Simulation summary

When the (103) Fe<sub>2</sub>Zn surface (I4/mmm) is calculated with r2SCAN+rVV10, the work function is 4.75 eV.
When the (001) HfCuSi surface (Pnma) is calculated with r²SCAN, the surface energy is 2.07 J/m2.
We ran r²SCAN on the (10-10) Ag<sub>3</sub>O surface (P-31m) and found that its work function is 4.98 eV.
We ran a fit to the RPA's screening (on r2SCAN's bands) on AsS2 (C2/m) and found that its inverse range of the screening is 1.25 Å⁻¹.
When Zr<sub>5</sub>CuPb<sub>3</sub> (P6<sub>3</sub>/mcm) is calculated with the Boltzmann equation for a metal (on r2SCAN's electron-phonon coupling, with PBEsol's spin-orbit correction), the mean free path of electrons at 300 K in r2SCAN, with any correction for spin-orbit coupling is 2.3 nm, the phonon-limited resistivity at 300 K in r2SCAN, with any correction for spin-orbit coupling is 95.43 μΩ cm, the resistivity at 300 K of a square wire 8 nm wide in r2SCAN, with any correction for spin-orbit coupling is 47.3 μΩ cm, the Drude lifetime of the electrons at 300 K is 7.53 fs, the ratio of the highest to the lowest resistivity by direction in r2SCAN, with any correction for spin-orbit coupling is 5.75 and the phonon-limited resistivity at 300 K along the best direction in r2SCAN, with any correction for spin-orbit coupling is 42.88 μΩ cm.
We ran DD-r2SCANH with spin-orbit coupling on Ca3MgTe4 (Cmmm) and found that its excess of the least direct gap over the band gap by DD-r2SCANH is 0.09 eV.
We ran perturbation theory (r2SCAN) on Ag<sub>2</sub>BeSiTe<sub>4</sub> (I-4) and found that its electronic permittivity, as AMSET was given it is 9.0.
When Na<sub>4</sub>Ba<sub>3</sub>P<sub>4</sub> (Immm) is calculated with Kwant, on bands from HSE06 with spin-orbit coupling (remark: for an indirect gap, without phonons), the tunnelling current at a reverse bias of 0.3 V is -0.7 log₁₀ of A/cm².
When KAgSe (P4/nmm) is calculated with r2SCAN+rVV10, the volume is 25.4 Å³/atom. As measured, it has a volume of 25.84 Å³/atom (diffraction).
We ran r²SCAN on LiGdO2 (Pnma) and found that its bulk modulus is 119 GPa.
When Ge<sub>2</sub>SiAs<sub>3</sub> (P-3m1) is calculated with r2SCAN+rVV10, the shear modulus is 58 GPa and the Young's modulus is 144 GPa.
When HfSBr (R3m) (wavelength: 633, thickness: 10) is calculated with r2SCAN, for the best-conducting or the mean polarisation, the energy of the lowest plasmon for the best-conducting or the mean polarisation is 1.15 eV and the photon energy at which transitions between bands give an ε2 of 1 for the best-conducting or the mean polarisation is 2.31 eV.